DFT results

The (001) face of Ni2Co (space group Immm) (slab thickness = 11.0 Å) was studied in r2SCAN meta-GGA, where its theoretical band gap equals 0.00 eV.
Al6Ag2AsP3Te4 (space group Fmm2) was studied in HISS, where its theoretical band gap equals 1.54 eV.
The (10-10) face of Al6Zn2Rh (space group P-62m) (slab thickness = 6.1 Å) was studied in r2SCAN meta-GGA, where its theoretical band gap equals 0.00 eV.
The (110) surface of Ga2SnTe (space group I-42d) (6.5 Å film) was studied in DFT-LDA, where its theoretical band gap equals 0.00 eV.
Within r2SCAN+SOC, the (100) face of Nb2Ta9 (space group C2/m) (slab thickness = 7.7 Å) is found to have a theoretical band gap of 0.00 eV.
Within rev-vdW-DF2, the (010) surface of GaAlN2 (space group Cm) (4.7 Å film) is found to have a theoretical band gap of 1.57 eV.
Within B3PW91, K2AgBr5 (space group I4mm) is found to have a theoretical band gap of 1.08 eV.
The (010) face of MoYN3 (space group P21/m) (slab thickness = 3.6 Å) was studied in HISS, where its theoretical band gap equals 2.98 eV.
Al3Ni2Pt (space group P-3m1) was studied in HISS, where its theoretical band gap equals 0.00 eV.
The (10-11) surface of CoAs2O6 (space group P-31m) (9.1 Å film) was studied in HISS (remark: not the ground state), where its theoretical band gap equals 4.93 eV.
Within HISS, the (11-20) surface of SrAu2Cu (space group R-3m) (11.1 Å film) is found to have a theoretical band gap of 0.00 eV.
Within HISS, Zn2SrP2 (space group I4/mmm) is found to have a theoretical band gap of 1.12 eV. In experiments on Zn2SrP2 (P-3m1), the optical gap is 1.7 eV (an indirect gap, at an unstated temperature, from a diffuse-reflectance Tauc plot, on a powder).
Within HSE12s, the (10-10) face of GaScMg (space group P63/mmc) (slab thickness = 4.1 Å) is found to have a theoretical band gap of 0.00 eV.
Within HSE06 hybrid DFT, the (11-20) face of HgBeS2 (space group R3m) (slab thickness = 3.7 Å) is found to have a theoretical band gap of 3.44 eV.
The (100) face of MgBa2F6 (space group I4/mmm) (slab thickness = 6.0 Å) was studied in HSE12s+SOC, where its theoretical band gap equals 8.25 eV.
An isolated sheet of SnTeS4 (space group Pmn21) (3L) was studied in PBEsol+D3(BJ), where its theoretical band gap equals 0.72 eV.
Within HSE06 hybrid DFT, the (110) face of FeZr3N (space group Cmcm) (slab thickness = 6.2 Å) is found to have a theoretical band gap of 0.00 eV.
The (001) face of CrW2 (space group Cmcm) (slab thickness = 8.7 Å) was studied in GGA-PBEsol, where its theoretical band gap equals 0.00 eV.
Within GW (G0W0 from r2SCAN), NaHF2 (space group Pnnm) is found to have a theoretical band gap of 11.82 eV.
Within HSE06 hybrid DFT, the (001) face of BiSO3F (space group P21/m) (slab thickness = 12.9 Å) is found to have a theoretical band gap of 3.97 eV.
Within HSE06 hybrid DFT, the (100) face of Cu3Ni2Y2 (space group C2/m) (slab thickness = 8.8 Å) is found to have a theoretical band gap of 0.00 eV.
Mo4TiHf3N4 (space group I4mm) was studied in HSE06 hybrid DFT, where its theoretical band gap equals 0.00 eV.
Within PBEsol+DMFT, the (010) surface of Cu3GeO4 (space group Pmn21) (10.9 Å film) is found to have a theoretical band gap of 0.00 eV.
An isolated sheet of BSe (space group R-3m) (layer number N = 1) was studied in HSE12, where its theoretical band gap equals 4.20 eV.
The (11-20) face of Sn4CuCo (space group R-3m) (slab thickness = 4.4 Å) was studied in HSE06 hybrid DFT, where its theoretical band gap equals 0.00 eV.
Bi2La3S (space group P-3m1) was studied in GGA-PBEsol, where its theoretical band gap equals 0.00 eV.
BiSnIn (space group P3m1) was studied in HSE06 hybrid DFT, where its theoretical band gap equals 0.00 eV.
Within HSE12, the (10-10) face of CuCoRu (space group P-3m1) (slab thickness = 6.7 Å) is found to have a theoretical band gap of 0.00 eV.
Within rev-vdW-DF2, the (100) face of InSrBa2 (space group I-4) (slab thickness = 14.1 Å) is found to have a theoretical band gap of 0.00 eV.
Al3RaBa2Si3H3 (space group R3) was studied in HLE17, where its theoretical band gap equals 1.29 eV.
The (11-20) surface of Cd3Zn2SeTe4 (space group R3m) (6.6 Å film) was studied in DFT-LDA, where its theoretical band gap equals 1.38 eV.
The (11-20) face of CdPb2SeTe2 (space group P3m1) (slab thickness = 4.4 Å) was studied in BLYP, where its theoretical band gap equals 1.09 eV.